We ran hybrid DFT (HSE06) on triclinic Cs2TeBrClF4 (P-1, triclinic) and found that its calculated electronic band gap is 4.75 eV.

When monoclinic Sr4Ca2Hf3O10S2 (P2_1/c, monoclinic) is calculated with DFT (r2SCAN), the magnetic moment per atom is 0.00 Bohr magnetons per atom.

When In-site Mg in orthorhombic Ba2BiInS5 (Pnma, orthorhombic) is calculated with the study of a defect (r²SCAN+rVV10, against HSE06's band edges), the defect formation enthalpy at mid-gap EF under the growth conditions most favourable to the defect is 0.01 eV.

We ran DFT (r2SCAN) on rhombohedral La4Ni3Ir (R-3m, rhombohedral) and found that its enthalpy of formation is -0.36 eV per atom.

We ran DFT (r2SCAN) on monoclinic HfTa2Nb2W12Os2 (60-1) (C2/m, monoclinic) and found that its surface energy is 3.55 J/m2.

We ran DFT (r2SCAN) on BaSc2Se4 (Cmcm) and found that its average surface energy γ_avg of the Wulff particle is 0.46 J/m2, its area fraction of the dominant facet family in the Wulff shape is 49 %, its particle flatness (Wulff model) is 1.16, its particle elongation (Gibbs–Wulff construction) is 1.3, its sphericity of the Wulff shape is 0.88 and its formation energy of a 5-nanometer particle is -1.987 eV per atom.

When tetragonal BaSc4Ru3Ge (P4/nmm, tetragonal) is calculated with DFT (r2SCAN), the elastic shear modulus is 36 GPa and the E is 93 GPa.

We ran DFT (r2SCAN) on monoclinic YMgAlGeO6 (C2/c, monoclinic) and found that its elastic shear modulus is 86 GPa and its E is 217 GPa.

We ran r²SCANh on rhombohedral Ni3CdInS2 (R-3m, rhombohedral) and found that its volume per atom is 16.0 Å³ per atom.

When orthorhombic AgMgAlS3 (C222_1, orthorhombic) is calculated with r²SCAN+rVV10, the D_calc is 3.27 g/cm3, the energy relative to competing phases is 73 meV/atom and the cohesive energy is 4.09 eV per atom.

We ran BEEF-vdW, on RPBE's structures on the (01-18) surface of Ti3TaC4 (R-3m) (slab: large) and found that its BEEF-vdW hydrogen adsorption energy E_ads is -0.30 eV.

We ran DFT (r2SCAN) on orthorhombic Ba8Hf3Ta4O24 (010) (Cmmm, orthorhombic) (remark: may be polar) and found that its surface energy is 1.27 J/m2.

We ran DFT (r2SCAN) on tetragonal Fe9GaGe2 (I4/mmm, tetragonal) and found that its D_calc is 8.18 g/cm3, its energy relative to competing phases is 52 meV/atom, its cohesive energy is 4.42 eV per atom and its density of states at the Fermi energy is 0.60 per eV per atom.

We ran DFT (r2SCAN) on monoclinic Hf12O23 (Cm, monoclinic) and found that its volume per atom is 14.3 Å³ per atom.

When monoclinic LiAl5Sb4Te2 (Cm, monoclinic) is calculated with hybrid DFT (HSE06), the calculated direct gap Eg^dir is 1.62 eV and the calculated band gap including spin-orbit coupling is 1.40 eV.

When monoclinic MgZnAl2GeTe3 (P2_1, monoclinic) (carriers: holes) is calculated with HSE06 with spin-orbit coupling where it matters, averaged at 300 K, over all directions, the HSE06 mean hole effective mass mh* is 0.45 mₑ.

We ran r²SCAN+rVV10 on tetragonal SrAl2Te4 (I422, tetragonal) and found that its volume per atom is 33.1 Å³ per atom.

When rhombohedral Ca2AlSbO6 (11-20) (R-3, rhombohedral) is calculated with DFT (r2SCAN), the surface energy is 1.54 J/m2.

We ran DFT (r2SCAN) on cubic Hg4B6O13 (I-43m, cubic) and found that its magnetic moment per atom is 0.00 Bohr magnetons per atom.

When orthorhombic Mn2BiTe (Pmma, orthorhombic) is calculated with DFT (r2SCAN), the volume per atom is 24.4 Å³ per atom.

We ran r²SCAN+U on orthorhombic lithium nickel vanadate (Pnma, orthorhombic) and found that its magnetic moment per atom is 0.00 Bohr magnetons per atom.

We ran hybrid DFT (HSE06) on WSiP3 (R3m) and found that its calculated direct gap Eg^dir is 0.85 eV and its calculated band gap including spin-orbit coupling is 0.52 eV.

When YPaO4 (C2/m) is calculated with DFT (r2SCAN), the compression modulus is 204 GPa.

We ran DFT (r2SCAN) on Ti32CuC12N16 (R32) (no spin) and found that its enthalpy of formation is -1.46 eV per atom.

We ran hybrid DFT (HSE06) on orthorhombic BeSi4O9 (Ccc2, orthorhombic) and found that its calculated electronic band gap is 7.60 eV.

When hexagonal La5Bi3 (10-12) (P6_3/mcm, hexagonal) is calculated with r²SCAN+rVV10, the electron work function is 3.04 eV.

When hexagonal NiIrSb (21-30) (P6_3/mmc, hexagonal) (NSP calculation) is calculated with DFT (r2SCAN) (remark: perhaps lowered by a distortion), the surface energy is 0.63 J/m2.

We ran r²SCAN+rVV10 on orthorhombic UNF3 (P2_12_12_1, orthorhombic) (NSP calculation) and found that its volume per atom is 13.1 Å³ per atom.

We ran DFT (r2SCAN) on orthorhombic cesium hydroxide (Cmc2_1, orthorhombic) and found that its D_calc is 4.47 g/cm3, its energy relative to competing phases is -166 meV/atom and its cohesive energy is 3.36 eV per atom.

We ran hybrid DFT (HSE06) on CdZnSeS (Pna21) and found that its calculated direct gap Eg^dir is 2.25 eV and its calculated band gap including spin-orbit coupling is 2.18 eV. Measurements on Cd0.5Zn0.5S0.5Se0.5 (wurtzite, P63mc) find a band gap of 2.43 eV (film, 300 K, optical transmission).

When the (111) surface of Na2Pt3P (P4332) is calculated with RPBE, the DFT (RPBE) adsorption energy for H* is -0.75 eV, the *OH adsorption energy ΔE from RPBE is -0.73 eV and the ΔE_H* − ΔE_OH* from RPBE is -0.02 eV.

When orthorhombic Mg2Rh2Hg (Cmcm, orthorhombic) is calculated with DFT (LDA), the magnetic moment per atom is 0.00 Bohr magnetons per atom.